DFT results

At the MACE-MPA-0 (machine-learned potential) level, tetragonal La₂FeScO₆ (No. 123) shows a volume of 13 Å³/atom.
According to PBEsol, V2CO (R-3m) has a volume of 9 Å³/atom.
According to WC, cubic KBH4 (F-43m) has a volume of 12 Å³/atom. In experiments on KBH4 (P42/nmc), the volume is 12.01 Å³/atom (diffraction).
According to r2SCAN, MoAg (Cmmm) has a volume of 16 Å³/atom.
At the PBEsol level, B1 ScN (-3% (001) biaxial strain) shows a volume of 11 Å³/atom. As measured, unstrained ScN (Fm-3m) has a volume of 10.94 Å³/atom (diffraction).
At the PBE level, orthorhombic CaCo₂B₂ (No. 70) shows a volume of 12 Å³/atom.
According to LDA, hexagonal TiCu (No. 187) has a volume of 13 Å³/atom. Experimentally, TiCu (P4/mmm) has a volume of 14.08 Å³/atom (diffraction).
According to r²SCAN+rVV10, KCl has a volume of 30 Å³/atom. Experimentally, KCl (Fm-3m) has a volume of 31.08 Å³/atom (298 K, diffraction).
At the MACE-MPA-0+D3(BJ) (machine-learned potential) level, tetragonal Zn₄GeSiO₈ (No. 82) (uniaxial [100] strain of +1.5%) shows a volume of 12 Å³/atom.
At the SevenNet-0+D3(BJ) (machine-learned potential) level, tetragonal MgSnO₂ (No. 99) shows a volume of 16 Å³/atom.
At the SevenNet-0 (machine-learned potential) level, Hg4SeTe2S (Aem2) shows a volume of 33 Å³/atom.
At the MACE-MPA-0+D3(BJ) (machine-learned potential) level, monoclinic In₂S₃ (No. 9) shows a volume of 25 Å³/atom. Experimentally, In2S3 (R-3c) has a volume of 21.83 Å³/atom (diffraction).
According to PET-OMat-S (machine-learned potential), rhombohedral Li₄MnCo₃O₈ (No. 166) (-1% (0001) biaxial strain) has a volume of 8 Å³/atom.
According to PBEsol, ZrTi2N3 (Immm) (-0.5% biaxial strain in the (001) plane) has a volume of 10 Å³/atom.
At the PBEsol level, PbTiO2S (P4/mmm) shows a volume of 15 Å³/atom.
According to GFN1-xTB (tight binding), trigonal In₂PAs (No. 156) (P3m1 atomic arrangement with 17% mixed pairs) has a volume of 27 Å³/atom.